formula; symmetry; system; method; remark; result; experiment
LuGaAl2O6; R3; -; LDA; -; "hole mass (harmonic mean over directions) 1.811 m_e; shear modulus (Hill average) 98.35 GPa; Young's modulus (Hill average) 255.6 GPa; highest zone-centre vibration of the computed cell 716.2 cm⁻¹; energy of mixing from LuAlO3 and GaAlO3 in the R32 structure -5.089 meV/atom; Poisson's ratio (Hill average) 0.299"; -
GeGa2Te4; R3m; two-dimensional structure, 1 monolayer; LDA; -; computed band gap 0.0 eV; -
Ir2PdCuB2; Cc; -; GGA-PBE; -; density of states within about 0.4 eV of the Fermi level 0.365 states/eV per atom; -
AgCuO; P4_322; -; GGA-PBEsol; -; volume 15 Å³/atom; -
MoC(10-10) slab; P6_3/mmc; 10.0 Å thick film; GGA-PBE; doubtful: it includes the strain energy of another functional's geometry; surface energy 2.2 J/m2; -
Ga3PAs2; P63mc; -; HSE06@PBE; -; "computed widest gap near the Fermi level 1.531 eV; computed gap between filled and empty levels 1.531 eV"; -
Si; -; neutral v_Si, 32 atoms per supercell; PW91; doubtful: the moment doesn't fit the electron count, so bands are partly filled on this k-mesh; "net spin moment of the cell 0.667 μB; largest spin moment on one atom 0.099 μB"; -
InAlSe2Te; Cm; two-dimensional structure, 2L; LDA; doubtful; work function 5.5 eV; -
MoAlSi; P3_212; In_Al, on 1 of 9 sublattice sites; LDA; doubtful: it includes the strain energy of another functional's geometry; substitution energy 1.8 eV; -
NaLi5S6; Amm2; -; PET-OMat-S (machine-learned potential); doubtful: the cell and its end members may not have kept one structure; energy of mixing from NaS and LiS in the P-62m structure 20.22 meV/atom; -
Ge2BiSbTeSe4; Cm; -; MACE-MPA-0 (machine-learned potential); -; highest zone-centre vibration of the computed cell 183.8 cm⁻¹; -
Ti2NbCN2; Imm2; -; r²SCAN; -; density of states within about 0.4 eV of the Fermi level 0.357 states/eV per atom; -
Pt; -; -; r²SCAN; -; volume 15 Å³/atom; volume = 15.09 Å³/atom (diffraction)
delafossite AgInO2; R-3m; (11-20) surface, 8.2 Å film; GGA-PBEsol; -; surface energy 1.0 J/m2; -
Ru2Fe4Co5Ni; I4/mmm; -; r²SCAN; -; magnetic moment 1.7 μB/atom; -
BaZrO3; I4/mcm; Sc substituting for Zr, 1 in 6; GGA-PBE; -; "lattice constant a 5.974 Å; lattice constant c 8.459 Å; mean distance from the doped site to its 6 nearest neighbours 2.126 Å; change in volume per atom 0.053 %"; -
CaHfS3; R32; -; PET-MAD-S 1.6+D3(BJ) (machine-learned potential); -; "elastic constant C44 40.41 GPa; highest zone-centre vibration of the computed cell 375.6 cm⁻¹"; -
Na5InSe2S2; P2_1; -; GGA-PBEsol; -; "density 3.065 g/cm³; mean distance to the nearest neighbour 2.662 Å; lattice constant a 6.813 Å; lattice constant b 9.101 Å; lattice constant c 7.897 Å; β of the conventional cell 90.12 °"; -
C54-TiSi2(001) slab; -; 4.3 Å thick film; LDA; -; density of states within about 0.2 eV of the Fermi level 0.801 states/eV per atom; -
ScAlN2; I41/amd; (001) surface, 6.3 Å film; GGA-PBEsol; -; electron affinity 2.4 eV; -
HfW2NbO8; P2/m; -; WC; -; density of states within about 0.4 eV of the Fermi level 0.442 states/eV per atom; -
ordered SnS0.5Se0.5; Pmn2_1; -; GGA-PBE; -; volume 27 Å³/atom; -
SnSiO4; I41/amd; (110) surface, 7.0 Å film; HSE06@PBE; -; ionization potential 9.2 eV; -
LaLuAl2O6; I-42m; -; RPBE+D3; -; hole mass (harmonic mean over directions) 1.120 m_e; -